Computed values

* Ca2Se3 (I4_1md): DFT (PBEsol) energy of formation -1.5 eV/atom
* VNbW2C2 (Pm): DFT-LDA (remark: doubtful: it includes the strain energy of another functional's geometry) energy of formation -0.3 eV/atom
* CdYZn4 (P6/mmm): HSE06 hybrid DFT density of states within about 0.2 eV of the Fermi level 0.358 states/eV per atom
* MgMoN2 (P6_3/mmc): AM05 volume 10 Å³/atom; vs observed: volume 9.68 Å³/atom (298 K, diffraction)
* ordered Mg0.5Zn0.5Se0.5S0.5 (I4_1md): HSE06 hybrid DFT calculated smallest direct gap 1.896 eV
* MgScIrGe (F-43m): r2SCAN meta-GGA mean electron mass 0.25 m_e
* In2Al5P3As4 (R3m), uniaxial strain ∥ [0001]: -3%: HSE06 hybrid DFT calculated band gap 1.9 eV
* SrMn2Sb2 (P-3m1), -2% biaxial strain in the (0001) plane: HSE06 hybrid DFT (remark: not the ground state; doubtful: it relaxed to a cell whose proportions differ from the given one's by over 8%; without LO-TO splitting) top optical phonon 185 cm-1
* CdB2PbO6 (R-3), (10-10)-plane biaxial strain: -1.2%: r2SCAN meta-GGA (remark: without LO-TO splitting) top optical phonon 1235 cm-1
* Sc2BiSb5S12 (P1): DFT (PBEsol) highest zone-centre vibration of the computed cell 355.2 cm⁻¹, energy of mixing from ScBi3S6 and ScSb3S6 in the R-3 structure 1.864 meV/atom
* MoPtNi2 (I4/mmm): RPA@r2SCAN energy of formation -0.1 eV/atom
* In8P4As3Sb (P3m1): DFT (PBEsol) elastic constant C44 21.98 GPa, Poisson's ratio (Hill average) 0.302, Vickers hardness (empirical estimate) 3.984 GPa, longitudinal speed of sound in a polycrystal 4.217 km/s, transverse speed of sound in a polycrystal 2.244 km/s, elastic Debye temperature 247.2 K
* RuCu2 (Cmcm): HSE06 hybrid DFT calculated band gap 0.0 eV
* Al2NP (P-4m2): M06-SX calculated band gap 0.0 eV
* InScCu2 (Immm): PET-OMat-S (machine-learned potential) highest zone-centre vibration of the computed cell 229.9 cm⁻¹
* Sn2Pt2S4Te3Se (Cm): rVV10 volume 25 Å³/atom